Task: estimate the DFT-LDA result for neutral V_{N} (site 3 of 3) in Ti2CN [Amm2, No. 38] (24 atoms per supercell, pure elements as reference) (remark: doubtful: it includes the strain energy of another functional's geometry).
Answer: ΔEf 3.7 eV

Q: What does r2SCAN meta-GGA give for Y2SeTe2 [Amm2]?
A: The cell volume per atom is 36 Å^3/atom.

Task: estimate the DFT (PBEsol) result for Ga_{Si} in MnP-type NiSi (doped with 25% gallium and biaxially strained by -0.5% in the (001) plane).
Answer: near-Fermi-level density of states (DOS, window half-width ≈ 0.4 eV) 0.265 states/eV per atom

Q: What does HSE06 hybrid DFT give for a sheet of Bi4S3Te3 [C2/m, No. 12] (thickness of 2 layers)?
A: The calculated bandgap energy is 0.5 eV.
As measured, bulk Bi2Te1.5S1.5 (alloy, R-3m) has a band gap of 0.2 eV (ARPES at 10-80 K).

Q: What does PBE+D3(BJ) give for SbGaSe2Te [Cm]?
A: The cell volume per atom is 25 Å^3/atom.

Task: estimate the DFT-LDA result for neutral In_{P} in InPS4 [I-4, No. 82] (30-atom host supercell).
Answer: mean radial displacement of the defect's first coordination shell (positive outward) 0.383 Å and maximum change in position of a host atom 0.427 Å

Task: estimate the PBEsol+D3(BJ) result for neutral La_{Al} in LaAlSi (lanthanum aluminum silicide) [I41md, No. 109] (30 atoms per supercell, pure elements as reference) (remark: doubtful: it includes the strain energy of another functional's geometry).
Answer: ΔEf 2.1 eV

Task: estimate the DFT (PBE) result for the (001) surface of GeSi2 [C2/c, No. 15] (9.7-Å-thick slab passivated with hydrogen).
Answer: calculated bandgap energy 0.8 eV

Q: What does DFT (PBE) give for a (010) film of ScInN2 (scandium indium nitride) (roughly 9 Å in thickness, outermost Sc sites occupied by Ga)?
A: The calculated bandgap energy is 0.3 eV.

Q: What does DFT (PBE) give for the (0001) surface of Ag3As [P63/mmc] (9.6 Å film)?
A: The WF is 4.5 eV.

Task: estimate the r2SCAN meta-GGA result for neutral Sb_{Al} (site 4 of 4) in GaAl2Sb3 (gallium aluminum antimonide) [P3m1, No. 156] (36-atom host supercell).
Answer: mean radial displacement of the defect's first coordination shell (positive outward) 0.265 Å and maximum change in position of a host atom 0.314 Å

Q: What does rSCAN give for WTiSi2 (tungsten titanium silicide) [P-6m2, No. 187]?
A: The near-Fermi-level density of states (DOS, window half-width ≈ 0.4 eV) is 0.474 states/eV per atom.

Task: estimate the TPSS result for neutral V_{W} (site 1 of 3) in W3MoSe8 (tungsten molybdenum selenide) [Pmm2, No. 25] (24-atom host supercell) (remark: doubtful: the moment doesn't fit the electron count, so bands are partly filled on this k-mesh).
Answer: net spin magnetic moment per cell 0.750 Bohr magnetons and maximum local spin moment 0.109 Bohr magnetons

Q: What does DFT (PBE) give for TiAs (titanium arsenide) [P63/mmc, No. 194]?
A: The unit-cell parameter a is 3.650 Å, the length of lattice vector c is 12.10 Å, the density ρ is 5.841 g/cc, the average nearest-neighbor distance is 2.568 Å and the shortest interatomic distance is 2.541 Å.
When it is measured, a = 3.642, c = 12.064 Å (α, TiAs type, 298 K).

Task: estimate the DFT (PBE) result for the (100) surface of InCu3O2 [P2] (4.6 Å film).
Answer: average nearest-neighbor distance 1.922 Å, slab thickness between the outermost nuclei 3.022 Å and shortest interatomic distance 1.825 Å

Q: What does DFT (PBEsol) give for the (010) surface of Pb5Se2Te3 [C2/m, No. 12] (12.6 Å thick film)?
A: The surface energy is 0.2 J/m².